DFT results

GGA-PBEsol run on CsCl-type RuAl finished: Poisson's ratio (Voigt–Reuss–Hill average) = 0.278, polycrystalline longitudinal elastic wave velocity vl = 6.796 km s⁻¹, polycrystalline transverse sound velocity = 3.766 km s⁻¹, Debye temperature derived from elastic moduli = 528.7 K [observed: Poisson's ratio = 0.28 (polycrystal, experimental column of Table 8)]
MACE-MPA-0 (machine-learned potential) run on ordered NaTa₀.₅Nb₀.₅O₃ [Fm3̄m] finished: Poisson's ratio (Voigt–Reuss–Hill average) = 0.270, polycrystalline longitudinal elastic wave velocity vl = 7.629 km s⁻¹, polycrystalline transverse sound velocity = 4.286 km s⁻¹, Debye temperature derived from elastic moduli = 607.7 K
MACE-MPA-0 (machine-learned potential) run on Cl8 Li6 Mn1 [Fm3̄m] finished: Poisson's ratio (Voigt–Reuss–Hill average) = 0.265, polycrystalline longitudinal elastic wave velocity vl = 5.178 km s⁻¹, polycrystalline transverse sound velocity = 2.930 km s⁻¹, Debye temperature derived from elastic moduli = 364.2 K
r²SCAN run on ordered Sn₀.₂₅Ge₀.₂₅Si₀.₅O₂ [Immm] (remark: doubtful: two programs disagree under PBEsol) finished: Poisson's ratio (Voigt–Reuss–Hill average) = 0.258, polycrystalline longitudinal elastic wave velocity vl = 9.168 km s⁻¹
LDA run on cubic perovskite SrNbO3 [Pm-3m] finished: Poisson's ratio (Voigt–Reuss–Hill average) = 0.301, polycrystalline longitudinal elastic wave velocity vl = 7.513 km s⁻¹, polycrystalline transverse sound velocity = 4.007 km s⁻¹, Debye temperature derived from elastic moduli = 571.5 K
GGA-PBEsol run on CoPd2Ni [Pmm2] finished: Poisson's ratio (Voigt–Reuss–Hill average) = 0.330, polycrystalline longitudinal elastic wave velocity vl = 5.424 km s⁻¹, polycrystalline transverse sound velocity = 2.733 km s⁻¹, Debye temperature derived from elastic moduli = 391.6 K
r²SCAN run on rock-salt HfN finished: Poisson's ratio (Voigt–Reuss–Hill average) = 0.253, polycrystalline longitudinal elastic wave velocity vl = 6.062 km s⁻¹, polycrystalline transverse sound velocity = 3.484 km s⁻¹, Debye temperature derived from elastic moduli = 509.2 K [observed: Poisson's ratio = 0.28 (sound velocity), Debye temperature = 291 K (NaCl type, 298 K, diffraction, X-ray Debye-Waller factors)]
GGA-PBE run on bcc Sr finished: Poisson's ratio (Voigt–Reuss–Hill average) = 0.283 [observed: Sr (fcc, Fm-3m): Poisson's ratio = 0.28 (polycrystal)]